Ca2LaTaO6 (R-3) by r2SCAN+D3(BJ)-ATM => calculated band gap 4.31 eV
CdCo2NNi (P4/mmm, No. 123) by DFT (r2SCAN) => calculated band gap 0.00 eV
CoMoRu4 (R3, No. 146), (0001)-plane biaxial strain: +1.6%, cell clamped out of plane by hybrid DFT (HSE06) => calculated band gap 0.00 eV
infinite-layer CuO2Sr (P4/mmm, No. 123) by OFR2 => calculated band gap 0.00 eV [measured: CuO2Sr (phase not stated): optical gap = 1.8 eV]
Al3B4N7 (R3m, No. 160), under an applied pressure of 2.5 GPa by DFT (r2SCAN) => calculated band gap 3.67 eV
GeSi3 (I-42d, No. 122), uniaxially strained by +1.5% along [100] by hybrid DFT (HSE06) => calculated band gap 1.00 eV
Li3PS4 (I-42m), on the lattice of Li3PSe4 by hybrid DFT (HSE06) => calculated band gap 3.90 eV
white tin (tin), uniaxially strained by +1% along [100] by MS-B86bl => calculated band gap 0.00 eV [measured: unstrained Sn (I41/amd): band gap = 0 eV (a metal, no gap)]
NbW2 (Cmmm, No. 65), using the W2Mo cell parameters by hybrid DFT (HSE06) => calculated band gap 0.00 eV
Mo5Nb4Ta2W (I4/mmm, No. 139) by DFT-PBEsol => calculated band gap 0.00 eV
strontium oxide (P6_3/mmc, No. 194), wurtzite starting geometry by DSH => calculated band gap 5.80 eV [measured: SrO (Fm-3m): band gap = 5.7 eV]
gallium(II) sulfide (Pnnm, No. 58) by r2SCAN0 => calculated band gap 3.52 eV [measured: GaS (P63/mmc): band gap = 2.5 eV]